Simulation summary

We ran PW91 on AuAg9InBi (space group Amm2) (remark: doubtful: it includes the strain energy of another functional's geometry) and found that its energy of mixing from AuAg9In2 and AuAg9Bi2 in the Cmmm structure is 0.551 meV/atom. We ran rVV10 on a sheet of 3R-NbS2 (space group R3m) (1 layer) and found that its formation energy is -1.08 eV per atom. Experimentally, the (110) surface of GaAs (F-43m) has a surface energy of 0.86 J/m² (zinc-blende, (110) face). We ran DFT (LDA) on gallium monoarsenide(110) (22.4 Å slab) (remark: doubtful: it includes the strain energy of another functional's geometry) and found that its surface energy is 0.79 J/m². When a nanosheet of rhombohedral dibismuth tritelluride (space group #166) (N = 3 layers) is calculated with PET-MAD-S 1.6+D3(BJ) (machine-learned potential), the cleavage energy is 0.33 J/m². We ran DFT (PBE) on monoclinic ordered Sc0.8In0.2N(100) (space group #12) (4.6 Å slab) (remark: doubtful: it includes the strain energy of another functional's geometry) and found that its surface energy is 3.35 J/m². We ran PBE+D3(BJ) on a nanosheet of monoclinic VSnS4 (space group #12) (1-layer-thick film) and found that its net magnetic moment is 0.13 μB per atom. We ran DFT (PBEsol) on monoclinic Ru2CuAl6 (space group #12) and found that its volume is 13.8 Å³ per atom. When the (10-10) surface of FePd (space group P63/mmc) (9.2 Å film) is calculated with DFT (PBEsol), the mean distance to the nearest neighbour is 2.562 Å, the distance between the film's outermost nuclei is 7.940 Å and the shortest distance between two atoms is 2.472 Å. When neutral V_Si (site 3 of 4) in monoclinic Si6Ge5C (space group #8) (pure-element reservoirs, 36-atom supercell) is calculated with DFT (r2SCAN), the formation energy is 2.16 eV. We ran DFT (r2SCAN) on cubic ordered GaSb0.75P0.25 (space group #215) and found that its density of states within about 0.4 eV of the Fermi level is 0.024 states/eV per atom. We ran MACE-MPA-0 (machine-learned potential) on orthorhombic MnVO4 (space group #63) (remark: doubtful: it relaxed to a cell whose proportions differ from the given one's by over 8%) and found that its volume is 12.9 Å³ per atom. When triclinic ordered Al0.75In0.25P0.5As0.5 (space group #1) is calculated with RPBE, the hole mass (harmonic mean over directions) is 0.287 m_e. We ran DFT (LDA) on a sheet of α-SnO (space group P4/nmm) (1 layer) (remark: doubtful: it includes the strain energy of another functional's geometry) and found that its formation energy is -1.45 eV per atom. When trigonal ordered Sn0.25Ge0.75 (space group #156) is calculated with DFT (PBEsol), the density is 5.441 g/cm³, the mean distance to the nearest neighbour is 2.514 Å, the lattice constant a is 4.154 Å, the lattice constant c is 6.875 Å and the mean distance from Ge to its 4 nearest neighbours is 2.541 Å. We ran DFT (PBE) on tetragonal ordered NiGa0.5Al0.5 (space group #123) and found that its lattice constant a is 4.091 Å and its lattice constant c is 2.928 Å. We ran DFT (PBEsol) on a neutral H interstitial in AgAl (space group P3m1) (32-atom cell, Ag-rich) and found that its formation energy is 0.61 eV. When Bi_Mo in hexagonal TiMoS2Te2 (space group #187) (dopant: Bi, 25%) is calculated with DFT (PBE), the density of states within about 0.4 eV of the Fermi level is 0.603 states/eV per atom. When α-bismuth sesquioxide(010) (4.0 Å slab) is calculated with DFT (PBEsol), the ionization potential is 5.33 eV. When Ga substituting for Al (next to 9 Al and 3 Mo) in MoAl5 (space group R-3c) (3.33% Ga) is calculated with DFT (r2SCAN), the lattice constant a is 4.907 Å, the lattice constant c is 26.18 Å, the mean distance from the doped site to its 12 nearest neighbours is 2.786 Å and the change in volume per atom is 0.018 %. Experimentally, MgGeO3 (Pbca) has an optical gap of 5.68 eV (polycrystal, 295 K, diffuse reflectance). When rhombohedral magnesium metagermanate (space group #155) is calculated with HSE06@PBE, the calculated widest gap near the Fermi level is 4.776 eV and the calculated gap between filled and empty levels is 4.776 eV. We ran LAK on Mg_Si (next to 1 Ge and 3 Si) in monoclinic ordered Ge0.4Si0.6 (space group #8) (1 out of 18) (remark: doubtful: it includes the strain energy of another functional's geometry) and found that its substitution energy is 2.27 eV. We ran DFT (PBE) on monoclinic ordered In0.5Ga0.5AlO3 (space group #8) and found that its mean electron effective mass is 0.28 electron masses. We ran vdW-DF-C09 on neutral N_C in triclinic TiNbCN (space group #2) (pure-element reservoirs, 32-atom supercell) (remark: doubtful: it includes the strain energy of another functional's geometry) and found that its formation energy is -1.93 eV. When tetragonal Ba2TiNbO6 (space group #123) is calculated with DFT (r2SCAN), the formation energy is -3.28 eV per atom.